DFT results

PBE+D3 predicts that BaAu2Se2 (I4/mmm) has a theoretical electronic band gap of 0.00 eV.
DFT (r2SCAN) gives orthorhombic FeLi₂O₃ (Cmc2₁) ((100) plane strained biaxially by +1%) a theoretical electronic band gap of 0.78 eV.
DFT-PBE gives ScN (P63mc) (on the lattice of GaN) a theoretical electronic band gap of 2.81 eV. Experiment gives unstrained ScN (Fm-3m) a band gap of 0.9 eV.
B3LYP predicts that Si5Ge3 (P-43m) has a theoretical electronic band gap of 1.75 eV.
revPBE predicts that monoclinic GeSi₅ (C2/m) (uniaxial strain ∥ [010]: +1%) has a theoretical electronic band gap of 0.52 eV.
revTPSS predicts that monoclinic La₂KRbSe₄ (C2/m) has a theoretical electronic band gap of 2.38 eV.
DFT-PBE predicts that orthorhombic indium tantalate (Cmmm) has a theoretical electronic band gap of 2.40 eV.
DFT-PBEsol predicts that cubic Ru₄LaP₁₂ (Im-3) (uniaxial strain ∥ [001]: -0.5%) has a theoretical electronic band gap of 0.00 eV. Measurements on unstrained Ru4LaP12 (Im-3) find a band gap of 0 eV (a metal, no gap).
DFT-PBEsol predicts that orthorhombic SnAgCa₂ (Amm2) (uniaxial strain ∥ [001]: -1.6%) has a theoretical electronic band gap of 0.00 eV.
HSE06@PBE predicts that tetragonal thallium tetrafluoroaluminate (I4/mcm) ((110) plane strained biaxially by -0.75%) has a theoretical electronic band gap of 5.26 eV.
HSE06@PBE predicts that rhombohedral ordered Al₁.₅Ga₀.₅O₃ (R-3) ((0001) plane strained biaxially by -1%) has a theoretical electronic band gap of 6.90 eV. In the lab, Al1.5Ga0.5O3 (alloy, R-3c) shows a band gap of 7.88 eV (film, XPS energy-loss onset).
revTPSS predicts that orthorhombic silver metagermanate (Cmc2₁) has a theoretical electronic band gap of 0.00 eV. Experiment gives Ag2GeO3 (phase not stated) a band gap of 1.8 eV.
DFT-PBEsol gives SnGe5Si2 (P3m1) (-0.5% uniaxial strain along [0001]) a theoretical electronic band gap of 0.00 eV.
r2SCAN+rVV10 gives monoclinic Sc₃InO₆ (Cm) a theoretical electronic band gap of 3.96 eV.
mBJ gives monoclinic Pb₄MgSe₃Te₂ (Cm) ([100]–[010] shear strain: +2.25%) a theoretical electronic band gap of 1.23 eV.
DFT-PBE predicts that monoclinic Al₂Ga₄InYN₈ (Pm) (uniaxial strain ∥ [100]: +1.2%) has a theoretical electronic band gap of 1.47 eV.
DFT (r2SCAN) gives delta′-Al₃Li (Pm-3m) (uniaxial strain ∥ [111]: +1.5%) a theoretical electronic band gap of 0.00 eV.
DFT-PBEsol predicts that YbSi (Cmcm) (-0.8% uniaxial strain along [100]) (remark: 4f levels left out) has a theoretical electronic band gap of 0.00 eV.
hybrid DFT (HSE06) predicts that a sheet of ordered VSe₁.₅Te₀.₅ (remark: doubtful: the run may have ended in a false, metastable or unconverged electronic or spin state) has a theoretical electronic band gap of 0.55 eV.
HSE06@PBE predicts that Ruddlesden-Popper Ba2SnO4 (I4/mmm) (+3% biaxial strain in the (001) plane, other dimensions held) has a theoretical electronic band gap of 3.94 eV.
DFT-PBEsol predicts that rhombohedral VLu (R-3m) (with the lattice vectors of ScV) (remark: doubtful) has a theoretical electronic band gap of 0.00 eV.
optB88-vdW predicts that a sheet of Bi2Al2As3I3 has a theoretical electronic band gap of 0.95 eV.
RPBE gives rhombohedral Zr₂CN (R-3m) ((0001) plane strained biaxially by +0.5%) a theoretical electronic band gap of 0.00 eV.
DFT-PBEsol gives tetragonal CoCuSr₂O₆ (P4/mmm) (uniaxial [100] strain of +2%, laterally clamped) a theoretical electronic band gap of 0.00 eV.
BLYP gives rhombohedral ordered Mg₀.₂Zn₀.₈O (R3m) a theoretical electronic band gap of 1.23 eV. Measurements on Mg0.2Zn0.8O (wurtzite, P63mc) find a band gap of 3.58 eV (film, 300 K, UV-Vis transmittance and reflectance).
r2SCAN+D3(BJ) predicts that monoclinic H₃InO₃ (P2₁/c) has a theoretical electronic band gap of 3.56 eV. In experiments on H3InO3 (Im-3), the band gap is 5.15 eV.
HSE06@PBE gives WO3 (Cmcm) (-1% uniaxial strain along [100]) a theoretical electronic band gap of 3.08 eV. In experiments on WO3 (P21/c), the band gap is 2.8 eV (n-type).
vdW-DF-cx gives monoclinic ZnGeO₂ (Cm) a theoretical electronic band gap of 1.66 eV.
SCAN predicts that orthorhombic ordered Ga₀.₅In₀.₅N (Pmc2₁) has a theoretical electronic band gap of 0.62 eV. Measurements on Ga0.5In0.5N (alloy, wurtzite, P63mc) find a band gap of 1.75 eV (film, 295 K, optical absorption).
HSEsol gives Ga3AlSb4 (R3m) a theoretical electronic band gap of 0.88 eV.
DFT-PBEsol predicts that tetragonal TiSF₂ (P4/mmm) (remark: doubtful: the gap is so narrow that the bands may be crossed or inverted) has a theoretical electronic band gap of 0.14 eV.
DFT-PBEsol gives rhombohedral Pb₄GeSeTe₄ (R3m) a theoretical electronic band gap of 0.45 eV.